D024 HfPd3 (P63/mmc): theory against experiment

Formation energy
- measured: -354 kJ/mol, or -0.9172 eV/atom (formation enthalpy, powder, direct synthesis calorimetry)
- measured: -354 kJ/mol, or -0.917 eV per atom (formation enthalpy)
- calculated, DFT (LDA): -0.924 eV/atom
- calculated, vdW-DF3-opt2: -0.898 eV/atom
- calculated, revTPSS: -0.895 eV/atom
- calculated, MACE-MPA-0 (a learned potential that was trained on PBE), at its own relaxed structure and not DFT's: -0.873 eV/atom
- calculated, r2SCAN+D4: -0.88 eV/atom
- calculated, BLYP: -0.838 eV/atom
- calculated, DFT (PBE): -0.871 eV/atom
- calculated, PET-OMat-S (machine-learned potential): -0.869 eV/atom
- calculated, hybrid DFT (HSE06): -1.003 eV/atom
- calculated, DFT (PBEsol): -0.9 eV/atom
- calculated, DFT (r2SCAN): -0.884 eV/atom
- calculated, PBE0: -1.031 eV/atom
- calculated, MACE-MPA-0 (machine-learned potential): -0.873 eV/atom
- calculated, revPBE: -0.846 eV/atom